## monoclinic indium aluminum oxide (InAl3O6) (Pm, #6)
DFT (PBE) results
density: 4.355 g/cm³
mean distance to the nearest neighbour: 1.847 Å
lattice constant a: 5.637 Å
lattice constant b: 3.018 Å
lattice constant c: 6.720 Å
β of the conventional cell: 103.3 °

## orthorhombic yttrium scandium indium nitride (YScIn2N4) (Fmmm, #69)
PET-OMat-S (machine-learned potential) results
bulk modulus: 160 GPa

## trigonal lithium rhodium scandium oxide (Li2RhScO4) (P-3m1, #164)
DFT (PBEsol) results
volume: 12.0 Å³ per atom

## tetragonal Mg3Cu2O4Cl2 (I4/mmm, #139)
DFT-LDA results
formation energy: -1.79 eV per atom

## GaAlP2 (R3m), +1.5% biaxial strain in the (0001) plane
MACE-MPA-0 (machine-learned potential) results
volume: 21.3 Å³ per atom

## wurtzite ZnO (P63mc)
GW (G₀W₀@LDA) results
calculated smallest direct gap: 2.428 eV
expt.: band gap 3.35 eV (300 K)

## GeSi3 (P3m1), +2.4% biaxial strain in the (0001) plane, other dimensions held
PET-OMat-S (machine-learned potential) results
remark: without LO-TO splitting
highest zone-center phonon: 455 cm⁻¹
expt.: Si0.75Ge0.25 (diamond-type random alloy, Fd-3m): highest zone-centre phonon 502 cm⁻¹ (film, 300 K, Raman scattering)

## monoclinic SiGe (Cm, #8)
DFT (PBEsol) results
lattice constant a: 13.03 Å
lattice constant b: 3.932 Å
lattice constant c: 6.803 Å
density: 3.899 g/cm³
mean distance to the nearest neighbour: 2.380 Å
β of the conventional cell: 100.0 °